Formula	Symmetry	Case	Theory	Result	observed
HfTi2C3	P-3m1	Sc substituting for Hf, 1 in 4	DFT (r2SCAN)	lattice constant a 3.144 Å; lattice constant c 7.671 Å; mean distance from the doped site to its 6 nearest neighbours 2.287 Å; change in volume per atom -0.090 %	-
Hf3CN2	P-3m1	-	DFT (r2SCAN)	lattice constant a 3.224 Å; lattice constant c 7.878 Å	-
η-AuSn4	Ccce	Ag substituting for Au, 16.7% Ag	DFT-PBE	lattice constant a 6.694 Å; lattice constant b 11.89 Å; lattice constant c 6.597 Å; mean distance from the doped site to its 8 nearest neighbours 2.933 Å; change in volume per atom 0.400 %	-
InGaAl2N4	Cm	magnesium replacing aluminum (Mg_Al) (site 1 of 2), Mg doping level: 25%	DFT-PBE	lattice constant a 12.15 Å; lattice constant b 3.286 Å; lattice constant c 5.656 Å; mean distance from the doped site to its 4 nearest neighbours 2.071 Å; change in volume per atom 2.770 %	-
cubic BAs	F-43m	Sn substituting for As, 1 in 16	DFT-PBEsol	lattice constant a 4.804 Å; mean distance from the doped site to its 4 nearest neighbours 2.214 Å; change in volume per atom 1.656 %	-
Ti4C3N	Pm-3m	S substituting for N, 1 in 4	DFT-PBEsol	lattice constant a 4.316 Å; mean distance from the doped site to its 6 nearest neighbours 2.302 Å; change in volume per atom 3.334 %	-
In2GaAl3N6	P31m	-	DFT-PBE	lattice constant a 5.688 Å; lattice constant c 5.356 Å; density 5.137 g/cm³; mean distance to the nearest neighbour 1.953 Å; mean distance from Al to its 4 nearest neighbours 1.956 Å	-
AlPN2	-	free-standing 2D crystal	DFT-PBE	lattice constant a 2.913 Å; lattice constant b 5.195 Å; height between the outermost atoms 3.595 Å	-
HfZrTi2N4	Cmmm	W substituting for Hf, 1 in 4	DFT-PBE	lattice constant a 6.259 Å; lattice constant b 8.813 Å; lattice constant c 3.125 Å; mean distance from the doped site to its 6 nearest neighbours 2.182 Å; change in volume per atom -1.085 %	-
Pd5CdAs	P4/mmm	Zn substituting for Pd (12-fold site), 5% Zn	DFT (r2SCAN)	lattice constant a 4.029 Å; lattice constant c 6.975 Å; mean distance from the doped site to its 12 nearest neighbours 2.832 Å; change in volume per atom -0.174 %	-
InGa3Al2P6	Pmm2	-	DFT-PBEsol	lattice constant a 3.901 Å; lattice constant b 11.71 Å; lattice constant c 5.524 Å	-
CsCl-type LaZn	Pm-3m	Al substituting for Zn, 1 in 16	DFT (r2SCAN)	lattice constant a 3.755 Å; mean distance from the doped site to its 8 nearest neighbours 3.264 Å; change in volume per atom 0.215 %	-
Si6C5Ge	P1	arsenic replacing germanium (As_Ge), 1 in every 4 substituted	DFT-PBEsol	lattice constant a 3.127 Å; lattice constant b 6.482 Å; lattice constant c 7.240 Å; mean distance from the doped site to its 4 nearest neighbours 2.279 Å; change in volume per atom -0.246 %	-
chalcopyrite silver gallium sulfide	-	cadmium replacing silver (Cd_Ag), Cd doping level: 12.5%	DFT-PBEsol	lattice constant a 5.678 Å; mean distance from the doped site to its 4 nearest neighbours 2.545 Å; change in volume per atom 1.837 %	-
NbWSe4	P-6m2	antimony replacing selenium (Sb_Se) (next to 3 Nb), 1 in every 16 substituted	PBE+D3(BJ)	lattice constant a 3.310 Å; lattice constant c 13.01 Å; mean distance from the doped site to its 3 nearest neighbours 2.919 Å; change in volume per atom 0.420 %	-
marcasite-type ruthenium diantimonide	-	-	DFT-PBE	lattice constant a 6.019 Å; lattice constant b 6.743 Å; lattice constant c 3.224 Å	a = 5.951, b = 6.674, c = 3.179 Å (diffraction, on the paper's own axes)
ordered SnS0.75Se1.25	P1	-	r²SCAN+D3(BJ)	lattice constant a 3.766 Å; lattice constant b 6.520 Å; lattice constant c 12.81 Å	-
ordered Sn0.5Ge1.5Pb	I-4m2	-	DFT-PBE	lattice constant a 4.502 Å; lattice constant c 19.17 Å; density 6.420 g/cm³; mean distance to the nearest neighbour 2.749 Å; shortest distance between two atoms 2.721 Å	-
skippenite (Bi2Se2Te)	-	arsenic replacing tellurium (As_Te), As doping level: 14.3%	PBE+D3(BJ)	lattice constant a 4.202 Å; lattice constant c 28.80 Å; mean distance from the doped site to its 6 nearest neighbours 3.038 Å; change in volume per atom -1.367 %	-
SrAuAs	Cmcm	Si substituting for As, under +3% of biaxial strain in the (10-10) plane (on the ordered crystal's own axes), 1 in 8	DFT-PBE	lattice constant a 4.660 Å; lattice constant b 7.632 Å; lattice constant c 8.864 Å; mean distance from the doped site to its 3 nearest neighbours 2.466 Å; change in volume per atom -0.957 %	-
GeSi3	Cmcm	-	DFT-PBE	lattice constant a 7.843 Å; lattice constant b 11.07 Å; lattice constant c 3.918 Å; density 3.062 g/cm³; mean distance to the nearest neighbour 2.390 Å; shortest distance between two atoms other than H 2.380 Å	-
ordered W0.25Mo0.75Se2	P-6m2	-	r²SCAN+D3(BJ)	lattice constant a 3.300 Å; lattice constant c 26.06 Å	-
NbMnGe4	-	thin film exposing the (100) face, ~8 Å thick ({001} of the parent tetragonal lattice)	DFT-PBE	lattice constant a 3.383 Å; lattice constant b 6.552 Å; mean distance to the nearest neighbour 2.636 Å; height between the outermost atoms 6.813 Å	-
InGaSSe	R3m	arsenic replacing selenium (As_Se), 1 in every 7 substituted	PBE+D3(BJ)	lattice constant a 3.842 Å; lattice constant c 23.51 Å; mean distance from the doped site to its 3 nearest neighbours 2.443 Å; change in volume per atom -0.829 %	-